Formula	Symmetry	System	observed	Method	Remark	Result
cubic rubidium potassium chloride (RbKCl₂)	Fm3̄m	(110)-oriented surface, 5.4 Å film	-	HSE06 hybrid DFT	-	calculated Eg (direct) 5.358 eV
tetragonal AgLaOSe	P4/nmm	(100)-oriented surface, 10.2 Å film	-	HISS	-	calculated Eg (direct) 1.908 eV
trigonal calcium nitride (Ca₃N₂)	P3̄m1	(112̄0)-oriented surface, 9.6 Å film	bulk Ca3N2 (α, anti-bixbyite, Ia-3): band gap 1.55 eV	HSE06 hybrid DFT	-	calculated Eg (direct) 1.308 eV
orthorhombic cesium palladium antimonide (Cs₂PdSb₂)	Cmcm	-	-	HISS	-	calculated Eg (direct) 1.582 eV
tetragonal germanium ditelluride (GeTe₂)	I4̄2d	(110)-oriented surface, 8.2 Å film	-	DFT (PBEsol)	-	calculated Eg (direct) 0.207 eV
rhombohedral InZnPS	R3m	(112̄0)-oriented surface, 16.0 Å film	-	r2SCAN meta-GGA	-	calculated Eg (direct) 1.728 eV
orthorhombic sodium platinum selenide (Na₂PtSe₂)	Cmc2₁	-	-	HSE06 hybrid DFT	-	calculated Eg (direct) 2.429 eV
monoclinic cesium strontium tin sulfide (Cs₂SrSn₂S₄)	C2/m	-	-	HISS+SOC	-	calculated Eg (direct) 1.662 eV; hole effective mass (harmonic mean over directions) 0.654 m_e
scheelite lutetium phosphate	-	(001)-oriented surface, 5.5 Å film	bulk LuPO4 (I41/amd): band gap 8.3 eV	HISS	-	calculated Eg (direct) 7.374 eV
orthorhombic yttrium tungsten nitride (YWN₃)	Ama2	(100)-oriented surface, 5.6 Å film	-	DFT (PBEsol)	-	calculated Eg (direct) 1.650 eV
hexagonal sodium gallium silicide (NaGaSi)	P6₃/mmc	(112̄0)-oriented surface, 6.1 Å film	-	HSE06 hybrid DFT	doubtful: the gap is so narrow that the bands may be crossed or inverted	calculated Eg (direct) 0.390 eV
In2AlAs3	C2221	(110) surface, 5.6 Å film	-	r2SCAN meta-GGA	doubtful: the cells may differ in a second way, such as a distortion that only some of them made, so their differences needn't come from the stated change	calculated Eg (direct) 0.961 eV
AgBS₂	-	(001) thin film, about 9 Å thick (on the ordered crystal's own axes), with Te for the outermost S	-	DFT (PBEsol)	-	calculated Eg (direct) 1.511 eV
orthorhombic calcium magnesium oxide (Ca₂MgO₃)	Immm	(001)-oriented surface, 4.9 Å film	-	HSEsol	-	calculated Eg (direct) 2.633 eV
orthorhombic red lead (Pb₃O₄)	Pbam	(100)-oriented surface, 6.8 Å film	-	HSE06 hybrid DFT	-	calculated Eg (direct) 2.975 eV
hexagonal barium palladium oxide (BaPdO₃)	P6₃mc	(101̄0)-oriented surface, 9.8 Å film	-	DFT (PBEsol)	-	calculated Eg (direct) 1.751 eV
rhombohedral ZnHg₃Se₂Te₂	R3m	(112̄0)-oriented surface, 8.8 Å film	-	HISS	-	calculated Eg (direct) 1.764 eV
orthorhombic Al₂GeO₅	Cmcm	-	-	sX-LDA	-	calculated Eg (direct) 5.895 eV
tetragonal yttrium tantalate (YTaO₄)	I4₁md	(110)-oriented surface, 9.8 Å film	bulk YTaO4 (C2/c): optical gap 5.0 eV (single crystal, absorption edge from Tauc plots of polarized transmittance)	r2SCAN meta-GGA	-	calculated Eg (direct) 4.333 eV
orthorhombic Ag₂GeSTe₂	Cmc2₁	(010)-oriented surface, 10.9 Å film	-	DFT-LDA	-	calculated Eg (direct) 0.417 eV
CsAuC2	P4/mmm	(110) surface, 16.7 Å film	-	HSE06 hybrid DFT	-	calculated Eg (direct) 2.700 eV
monoclinic SrSbS₂I	P2₁/m	-	-	HISS	-	calculated Eg (direct) 3.228 eV; hole effective mass (harmonic mean over directions) 0.686 m_e
orthorhombic yttrium niobium iridium antimonide (YNbIr₂Sb₂)	Pmn2₁	(010)-oriented surface, 9.0 Å film	-	DFT-LDA	doubtful: the gap is so narrow that the bands may be crossed or inverted	calculated Eg (direct) 0.101 eV
double perovskite YSr₂SbO₆	-	-	-	HISS+SOC	-	calculated Eg (direct) 6.954 eV
half-Heusler LiZnAs	F-43m	(110) surface, 16.6 Å film	bulk LiZnAs (F-43m): band gap 1.51 eV	r²SCAN+D3(BJ)	-	calculated Eg (direct) 1.330 eV
BiSbS2I2	Pmn21	sheet, 1 layer	-	HSE06@PBE	doubtful: the k-points may have missed a band edge, or a crossing of bands	calculated Eg (direct) 2.440 eV
delta-lithium aluminate	-	-	-	DFT (PBEsol)	-	calculated Eg (direct) 6.230 eV
orthorhombic CdAg₂SiSe₂Te₂	Fmm2	(110)-oriented surface, 12.1 Å film	-	r2SCAN meta-GGA	doubtful: the cells may differ in a second way, such as a distortion that only some of them made, so their differences needn't come from the stated change	calculated Eg (direct) 1.344 eV
HgTlCl	P4/nmm	(100) surface, 4.4 Å film	-	HSE06 hybrid DFT	-	calculated Eg (direct) 3.399 eV
rhombohedral La₂SeF₂Cl₂	R3̄m	isolated sheet, 2 layers	-	rVV10	-	calculated Eg (direct) 2.509 eV
trigonal platinum palladium selenide (Pt₂PdSe₆)	P3̄1m	isolated sheet, 1 layer	-	r²SCAN+D3(BJ)	-	calculated Eg (direct) 1.363 eV
rhombohedral Sc₂AsSb	R3̄m	(112̄0)-oriented surface, 3.9 Å film	-	HSE06 hybrid DFT	-	calculated Eg (direct) 1.568 eV